{"formula": "GaB3N2As2", "sg": "Pmm2, no. 25", "xc": "PBE0@PBE", "computed electronic band gap [eV]": 1.5}
{"formula": "PHF2", "sg": "P212121", "case": "-1% biaxial strain in the (001) plane", "xc": "PBE0@PBE", "computed electronic band gap [eV]": 4.8}
{"formula": "NaScO2", "sg": "C2/m, no. 12", "case": "on the lattice of NaVO2", "xc": "r2SCAN+rVV10", "computed electronic band gap [eV]": 4.2}
{"formula": "TaMo3S6Se2", "sg": "Pm, no. 6", "xc": "BLYP", "computed electronic band gap [eV]": 0.0}
{"formula": "Ba2PCl", "sg": "R-3m, no. 166", "xc": "GLLB-SC", "computed electronic band gap [eV]": 2.6}
{"formula": "ZrSiC2", "sg": "P3m1, no. 156", "xc": "DFT-HSE06", "computed electronic band gap [eV]": 1.5}
{"formula": "PtSi2C2Sn", "sg": "Imm2, no. 44", "xc": "DFT-PBEsol", "computed electronic band gap [eV]": 0.0}
{"formula": "Pb3ZnSe4", "sg": "R-3m, no. 166", "xc": "LAK", "computed electronic band gap [eV]": 0.8}
{"formula": "Al3PAs2", "sg": "Cmc21", "case": "+1.5% uniaxial strain along [010]", "xc": "HSE06@PBE", "computed electronic band gap [eV]": 2.3}
{"formula": "Mn2AsCl", "sg": "P4mm, no. 99", "xc": "vdW-DF-cx", "remark": "doubtful: it relaxed to a cell whose proportions differ from the given one's by over 8%", "computed electronic band gap [eV]": 0.0}
{"formula": "Mn3Al", "sg": "I4/mmm, no. 139", "xc": "DFT (LDA)", "computed electronic band gap [eV]": 0.0}
{"formula": "ordered ZnS0.875Se0.125", "sg": "Pm, no. 6", "case": "-1.5% uniaxial strain along [010]", "xc": "HSE06@PBE", "computed electronic band gap [eV]": 2.8}
{"formula": "CdMg2ZnO4", "sg": "Pm, no. 6", "case": "+3.38% shear strain between [010] and [001]", "xc": "HSE06@PBE", "computed electronic band gap [eV]": 3.0}
{"formula": "ordered Ba0.5Ca0.5F2", "sg": "R-3m, no. 166", "xc": "HSE06@PBE", "computed electronic band gap [eV]": 8.6}
{"formula": "B27 TiSi", "case": "+1.5% biaxial strain in the (001) plane", "xc": "DFT-PBE", "computed electronic band gap [eV]": 0.0, "measured": "unstrained TiSi (Pnma): band gap = 0 eV (metallic, no gap)"}
{"formula": "Ba2CaMoO6", "sg": "I4/m, no. 87", "xc": "DFT (LDA)", "computed electronic band gap [eV]": 2.3}
{"formula": "GeSiN2O", "sg": "Cc, no. 9", "case": "+1.5% biaxial strain in the (100) plane", "xc": "PBE0@PBE", "computed electronic band gap [eV]": 5.8}
{"formula": "HfZrTiSe6", "case": "freestanding sheet, -1.2% biaxial strain in its plane", "xc": "DFT-PBEsol", "computed electronic band gap [eV]": 0.0}
{"formula": "Ruddlesden-Popper Sr2SnO4", "sg": "I4/mmm, no. 139", "case": "+2.4% biaxial strain in the (100) plane, other dimensions held", "xc": "DFT-PBE", "computed electronic band gap [eV]": 2.5, "measured": "unstrained Sr2SnO4 (Cmce): optical gap = 4.6 eV (roughly, at an unstated temperature, by optical absorption)"}
{"formula": "ordered Cd0.25Mg0.75S", "sg": "P3m1, no. 156", "xc": "PBE0@PBE", "computed electronic band gap [eV]": 4.0}
{"formula": "ZB InAs", "case": "+4.5% shear strain between [001] and [110]", "xc": "PBE0", "remark": "doubtful: the step to a band edge, which was taken from another method's bands, may not hold here", "computed electronic band gap [eV]": 0.6, "measured": "unstrained InAs (cubic, F-43m): band gap = 0.36 eV (300 K)"}
{"formula": "ordered In0.8Ga0.2Sb", "sg": "Imm2, no. 44", "case": "+2.4% uniaxial strain along [001], other dimensions held", "xc": "DFT-r2SCAN", "computed electronic band gap [eV]": 0.0, "measured": "unstrained In0.8Ga0.2Sb (alloy, F-43m): band gap = 0.23 eV (polycrystal, 300 K, electrical and optical)"}
{"formula": "Pt3CoGeSi3", "sg": "Pm, no. 6", "case": "on the lattice of Pt3PdGeSi3", "xc": "revTPSS", "computed electronic band gap [eV]": 0.0}
{"formula": "AuNi2Sn", "sg": "Fm-3m", "case": "on the lattice of PdNi2Sn", "xc": "DFT-PBEsol", "computed electronic band gap [eV]": 0.0}
{"formula": "ordered Ge0.5Si0.5O2", "sg": "P63mc, no. 186", "xc": "HSE06@PBE", "computed electronic band gap [eV]": 6.2}
{"formula": "BiSbTe3", "sg": "P21/m, no. 11", "case": "+1% biaxial strain in the (001) plane, other dimensions held", "xc": "r2SCAN+D4", "computed electronic band gap [eV]": 0.4}
{"formula": "cubic RbCdF3", "sg": "Pm-3m, no. 221", "xc": "DFT-HSE06", "computed electronic band gap [eV]": 5.2}
{"formula": "InAlN2", "sg": "P3m1", "case": "P3m1 order with 50% unlike pairs", "xc": "DFT-HSE06", "computed electronic band gap [eV]": 2.0, "measured": "Al0.5In0.5N (alloy, wurtzite, P63mc): optical gap = 2.56 eV (film, sputtered on sapphire, degenerate n-type 10^20-10^21 cm-3, Burstein-Moss shifted)"}
{"formula": "BN", "sg": "P-6m2, no. 187", "xc": "PBE0@PBE", "computed electronic band gap [eV]": 6.4, "measured": "optical gap = 6.04 eV (deep-UV cryogenic micro-photoluminescence of the exciton)"}
{"formula": "zinc blende ZnSe", "sg": "F-43m, no. 216", "xc": "HSE06@PBE", "computed electronic band gap [eV]": 2.1, "measured": "band gap = 2.67 eV (cubic, 300 K)"}
{"formula": "AlNbO4", "sg": "P21/c, no. 14", "xc": "HSE06@PBE", "computed electronic band gap [eV]": 3.5}
{"formula": "Mg3Cd4HgS8", "sg": "Pm, no. 6", "case": "on the lattice of Mg3Cd4HgSe8", "xc": "GLLB-SC", "computed electronic band gap [eV]": 2.4}